Measurements on GaTe0.5Se0.5 (alloy, monoclinic, C2/m) find a band gap of 1.8 eV (nanostructure, photoluminescence).
Q: What does HSE06@PBE give for Ga2TeSe (P-6m2) (-3% uniaxial strain along [1-100])?
A: The calculated lowest direct bandgap is 0.935 eV.

Task: estimate the PBE+D3(BJ) result for Cd₆S₃Se₂Te (P4/mmm).
Answer: calculated bandgap 0.00 eV

Q: What does vdW-DF-cx give for TiSn₃Se₈ (R-3m)?
A: The DOS within ~0.4 eV of EF is 0.466 states/eV per atom.

Task: estimate the MACE-MPA-0 (machine-learned potential) result for Fe3Mn6GeSi2 (P-3m1).
Answer: volume 11.5 A^3/atom

Q: What does LDA give for Bi₂MnFeO₆ (R3) ((0001) biaxial strain, ε = -1.5%)?
A: The magnetic moment per atom is 0.70 μ_B/atom.

Task: estimate the PET-MAD-S 1.6 (machine-learned potential) result for Pt₆InP (P4/mmm).
Answer: volume 15.4 A^3/atom

Task: estimate the PET-MAD-S 1.6 (machine-learned potential) result for InAl₂BSb₄ (R3m).
Answer: C44 23.71 GPa

Q: What does SCAN give for In6N5P (P3m1)?
A: The DOS within ~0.4 eV of EF is 0.060 states/eV per atom.

Q: What does r²SCAN give for Ba₂PbZrO₆ (P4/mmm)?
A: The ΔHf is -2.80 eV/atom.

Task: estimate the PBEsol result for MnFePtCo (Pmmm) (-0.5% biaxial strain in the (100) plane).
Answer: DOS within ~0.4 eV of EF 1.165 states/eV per atom and largest local magnetic moment (spin contribution) 2.673 μ_B

Q: What does PBEsol give for La₃Ru₄Fe₄B₆ (Fmm2)?
A: The calculated bandgap is 0.00 eV.

Q: What does PBE give for TaWSe₄ (P-6m2)?
A: The DOS within ~0.2 eV of EF is 0.428 states/eV per atom.

Q: What does LDA give for Heusler TiCo₂Mn (Fm-3m)?
A: The magnetic moment per atom is 1.18 μ_B/atom.

Q: What does rigid-ion Morse (force field) give for ordered Mg₀.₅Zn₀.₅O (P4/mmm) ((001) biaxial strain, ε = +2%)?
A: The volume is 9.5 A^3/atom.

Q: What does LDA give for YScAlN₃ (P3m1)?
A: The ΔHf is -1.86 eV/atom.

Q: What does PET-OMAD-S+D3(BJ) (machine-learned potential) give for Ga4Se3S (P3m1) (-4.5% biaxial strain in the (0001) plane, other dimensions held)?
A: The energy difference ΔE with respect to the unstrained lattice is 42.17 meV per atom and the average in-plane normal stress (+ tensile, − compressive) is -7.498 GPa.

Q: What does MACE-MPA-0 (machine-learned potential) give for GeSn₈C (Imm2)?
A: The lowest zone-center optical phonon frequency (negative if imaginary) is 17.37 cm^-1.

Task: estimate the MS2 result for RbGeBr2I (P4/mmm).
Answer: electron band mass 0.09 m₀

In experiments on unstrained LiBiO3 (Pccn), the optical gap is 1.8 eV (diffuse reflectance).
Q: What does PBE0@PBE give for LiBiO₃ (R-3c) ((0001) biaxial strain, ε = +2%)?
A: The calculated bandgap is 2.05 eV.

Q: What does SevenNet-0 (machine-learned potential) give for MnCo₃ (Pm-3m)?
A: The polycrystalline longitudinal elastic wave velocity vl is 4.596 km/s, the shear sound speed (polycrystalline) is 2.570 km/s and the elastic Debye temperature θD is 388.7 K.

Task: estimate the PBE result for TiYO₃ (P3m1) (at 10 gigapascals).
Answer: unit-cell edge length a 3.454 Å, lattice parameter c 5.475 Å, density ρ 5.424 g/cm^3, average distance from each atom to its closest neighbor 2.104 Å, min. O–1NN distance 1.995 Å and longest O–neighbour distance in the first coordination sphere 2.878 Å

Q: What does PBE give for Mg3SSe2 (I-4m2)?
A: The volume is 26.2 A^3/atom.

Measurements on Au (Fm-3m) find a volume of 16.88 Å³/atom (293 K, diffraction).
Task: estimate the PBE result for body-centered cubic Au.
Answer: volume 18.1 A^3/atom

Q: What does LDA give for Cs₂Nb₂I₃Br₃ (Amm2) ((001) biaxial strain, ε = -0.5%)?
A: The longest Br–neighbour distance in the first coordination sphere is 2.740 Å and the lattice strain Δd/d0 of the (001) planes is 0.540 %.

Task: estimate the LDA result for a sheet of HfSSe (+1.5% biaxial strain in its plane).
Answer: average distance from each atom to its closest neighbor 2.562 Å, thickness t measured between outermost atomic centres 2.945 Å, min. Hf–1NN distance 2.517 Å and longest Hf–neighbour distance in the first coordination sphere 2.651 Å

Q: What does LDA give for WMoSe4 (P-6m2)?
A: The volume is 19.4 A^3/atom.

As measured, Co (cubic close-packed (fcc), nanocrystalline, Fm-3m) has an ordered moment of 1.8 μB (film, 21.6 nm, for Co, 300 K, SQUID magnetometry).
Task: estimate the PBE result for Co (Fm-3m) (+0.5% uniaxial strain along [111]).
Answer: DOS within ~0.2 eV of EF 1.176 states/eV per atom, avg. Fermi velocity vF 3.732 10⁵ m/s, spin polarization P close to the Fermi level -73.72 %, largest local magnetic moment (spin contribution) 1.740 μ_B, energy difference ΔE with respect to the unstrained lattice 0.323 meV per atom and uniaxial stress (tension positive) 1.829 GPa

Task: estimate the Tersoff (force field) result for ordered Ge₀.₃Si₀.₇ (Imm2) ((001) biaxial strain, ε = +1.6%).
Answer: volume 21.1 A^3/atom

In the lab, Ge (Fd-3m) shows a volume of 22.63 Å³/atom (diffraction).
Q: What does LDA give for hexagonal-diamond Ge (P6₃/mmc)?
A: The volume is 21.8 A^3/atom.

Q: What does PBE+D3(BJ) give for CuGaCl₂Br₂ (Cm)?
A: The electron band mass is 0.47 m₀.

Q: What does GFN1-xTB (tight binding) give for ordered Sn₀.₂₅Si₀.₂₅Ge₀.₅ (Pm) (under uniaxial strain of +2% in the [001] direction)?
A: The energy difference ΔE with respect to the unstrained lattice is 3.019 meV per atom and the uniaxial stress (tension positive) is 1.917 GPa.

Q: What does r2SCAN+rVV10 give for ordered GeS₀.₂₅Se₀.₇₅ (Pm)?
A: The volume is 23.0 A^3/atom.